Task: estimate the PBEsol result for MgZn4O5 [P63mc].
Answer: computed energy band gap 1.0 eV
In experiments on Mg0.2Zn0.8O (wurtzite, P63mc), the band gap is 3.58 eV (film, 300 K, UV-Vis transmittance and reflectance).

Task: estimate the HSE06@PBE result for GeSi₅N₈ [R-3m].
Answer: computed energy band gap 3.8 eV

Q: What does r2SCAN give for Co₂PtNi [Cmmm] (with the lattice vectors of Co₂PtPd)?
A: The computed energy band gap is 0.0 eV.

Task: estimate the HSE03 result for alpha-quartz germanium dioxide [P3₂21].
Answer: computed energy band gap 5.1 eV
In the lab, it shows a band gap of 6.6 eV (hexagonal, quartz type).

Q: What does PBE0 give for Pb₃ZrTi₂O₉ [P-3m1]?
A: The computed energy band gap is 4.1 eV.

Task: estimate the HSE06 result for SrCaSn₂O₆ [Fm-3m] (P = 7.5 GPa).
Answer: computed energy band gap 4.0 eV

Q: What does HSE06@PBE give for In2Al3PAs4 [Cm]?
A: The computed energy band gap is 1.8 eV.

Task: estimate the HSE06@PBE result for GaB3N2P2 [P3m1].
Answer: computed energy band gap 1.1 eV

Q: What does r2SCAN give for Li₂TaNbO₆ [C2]?
A: The computed energy band gap is 4.2 eV.

Q: What does TPSS give for In₃Al₂P₂Sb₃ [Imm2] (with the lattice vectors of In₃Al₂As₂Sb₃) (remark: doubtful: so small a gap may close between the k-points)?
A: The computed energy band gap is 0.1 eV.

Q: What does PBEsol give for HfTi₃O₈ [C222] (+2.25% strain applied along the [100] axis)?
A: The computed energy band gap is 2.2 eV.

Task: estimate the BLYP result for dinickel germanide [P6₃/mmc].
Answer: computed energy band gap 0.0 eV

Q: What does PBE give for murdochite-type Ni₆MnO₈ (-1% strain applied along the [110] axis) (remark: not the ground state)?
A: The computed energy band gap is 0.0 eV.

Task: estimate the r2SCAN result for Sc₂ZnSn [P4/mmm] (with the lattice vectors of Sc₂ZnPb).
Answer: computed energy band gap 0.0 eV

Task: estimate the PBE0 result for CdZnTe2 [P-4m2].
Answer: computed energy band gap 2.5 eV

Task: estimate the r2SCAN result for tetragonal cesium lead iodide (-4.5% equibiaxial strain in (001), other strain components zero).
Answer: computed energy band gap 1.3 eV

Q: What does PBE give for RhPt₂Pd₂Au₃ [P2/m] ((001) biaxial strain, ε = -2%)?
A: The computed energy band gap is 0.0 eV.

Q: What does GW (G0W0@PBEsol) give for rock-salt cesium fluoride?
A: The computed energy band gap is 8.4 eV.
In the lab, it shows a band gap of 10.0 eV.

Q: What does PBE give for titanium dioxide [P3₁21]?
A: The computed energy band gap is 3.4 eV.
When TiO2 (anatase, I41/amd) is measured, the band gap is 3.2 eV.

Q: What does revPBE+D3(BJ) give for SiC₃ [Pmm2]?
A: The computed energy band gap is 1.0 eV.

Q: What does LAK give for SnSiGeC [R3m]?
A: The computed energy band gap is 0.0 eV.

Task: estimate the HSE06 result for In3GaTe2Se2 [F222].
Answer: computed energy band gap 0.4 eV

Q: What does LDA (VWN) give for trigonal tellurium [P3₁21] ((10-10) biaxial strain, ε = +1.5%)?
A: The computed energy band gap is 0.0 eV.
Experimentally, unstrained Te (P3121) has a band gap of 0.33 eV.

Q: What does PBE give for rutile zinc fluoride [P4₂/mnm]?
A: The computed energy band gap is 3.5 eV.
Measurements on it find a band gap of 7.0 eV.

Q: What does LAK give for TaMoCo₆ [P4/mmm]?
A: The computed energy band gap is 0.0 eV.

Task: estimate the PBE0 result for Ga₂TeSe [P-3m1] (ε = +1.5% along [1-100], all other strain components zero).
Answer: computed energy band gap 1.7 eV
Measurements on GaTe0.5Se0.5 (alloy, monoclinic, C2/m) find a band gap of 1.8 eV (nanostructure, photoluminescence).

Task: estimate the HSEsol result for an ultrathin sheet of Sc₂Sb₂S₃Te₃.
Answer: computed energy band gap 1.3 eV

Task: estimate the r2SCAN result for silver indium selenide [R3m].
Answer: computed energy band gap 0.0 eV
Measurements on AgInSe2 (chalcopyrite, I-42d) find a band gap of 1.24 eV (direct).

Q: What does AM05 give for NbWV2Ge8 [Pmmm]?
A: The computed energy band gap is 0.0 eV.

Task: estimate the WC result for C15 CaAl₂ [Fd-3m].
Answer: computed energy band gap 0.0 eV

Q: What does HSE06@PBE give for Al₃PAs₂ [Cmc2₁]?
A: The computed energy band gap is 2.5 eV.

Q: What does r2SCAN+rVV10 give for AlB₃N₂Sb₂ [Pmm2]?
A: The computed energy band gap is 0.0 eV.